Calculated properties

SrBeSi [P-6m2]
functional: r2SCAN
formation energy: -0.32 eV atom⁻¹

trigonal NiKIO6 [P312]
functional: r²SCAN+rVV10
modulus of rigidity (G): 35 GPa
elastic modulus (E): 90 GPa

orthorhombic FeO2H [Pca2_1]
functional: r2SCAN
crystal density: 4.46 g/cm^3
E_hull (compound itself excluded from the hull): 6 meV atom⁻¹
E_coh: 4.61 eV atom⁻¹
experimental value: FeO2H (phase not stated): density 4.26 g/cm³

V4Ni7Sb4 [P-42m]
functional: r2SCAN
formation energy: -0.10 eV atom⁻¹

orthorhombic BeLuYbSi2 [Cmmm]
functional: r2SCAN
average volume per atom: 18.3 Å^3/atom

Ruddlesden-Popper Al2Gd2SrO7
functional: r2SCAN
average volume per atom: 11.3 Å^3/atom

trigonal Pb3Ca4Te2I10 [P-3m1]
functional: r²SCAN+rVV10
relative Pb(s) contribution to the VB-edge states: 19 %

trigonal GaGdI [P-3m1]
functional: r²SCAN+rVV10
crystal density: 6.72 g/cm^3
E_hull (compound itself excluded from the hull): -77 meV atom⁻¹
E_coh: 4.13 eV atom⁻¹
DOS at EF: 0.11 per eV per atom

tetragonal CrRbF3 [P4/mbm]
functional: r²SCAN+U
average volume per atom: 15.3 Å^3/atom

trigonal CdMg4CaN4 [P-3m1]
functional: r²SCAN+rVV10
calculated energy gap: 1.71 eV

orthorhombic Ca2SrAsN [Pnma]
functional: r2SCAN
calculated energy gap: 0.96 eV

MnSb2O6 [P-31m]
functional: r²SCAN+U+rVV10
average volume per atom: 12.1 Å^3/atom
experimental value: volume 12.16 Å³/atom (298 K, diffraction)

orthorhombic ZnRb2Te2 [Ibam]
functional: r2SCAN
crystal density: 4.17 g/cm^3
E_coh: 2.56 eV atom⁻¹

orthorhombic BiTl2Cs2 [Cmce]
functional: PBE
formation energy: -0.28 eV atom⁻¹

tetragonal GaNaH4 [I4_1/a]
functional: r2SCAN
calculated energy gap: 4.29 eV

spinel CdIn2Se4 [Fd-3m]
functional: r2SCAN
formation energy: -0.72 eV atom⁻¹

monoclinic Mn3TlO6 [Cm]
functional: r²SCAN+U
net spin moment: 0.00 μB/atom

rhombohedral La2SrSi2O8 [R-3m]
functional: HSE06
calculated energy gap: 5.50 eV

hexagonal Ni3Nb2Si [P6_3/mmc]
functional: PBE
crystal density: 8.22 g/cm^3
E_hull (compound itself excluded from the hull): 43 meV atom⁻¹
E_coh: 5.94 eV atom⁻¹
DOS at EF: 1.55 per eV per atom

orthorhombic Fe2Ca2O5 [Ima2], element: F
functional: r²SCAN+U
average binding energy of inserted F: 2.55 eV

orthorhombic Co3TeSe2 [Pmmn]
functional: r2SCAN
average volume per atom: 22.2 Å^3/atom

K2VBr4F2 [I4/mmm]
functional: r²SCAN+U+rVV10
calculated energy gap: 1.43 eV

monoclinic BiAlB2O6 [C2]
functional: HSE06
calculated energy gap: 5.63 eV

Li2Mn3B2O7 [Cc]
functional: r2SCAN
crystal density: 3.89 g/cm^3
E_coh: 5.45 eV atom⁻¹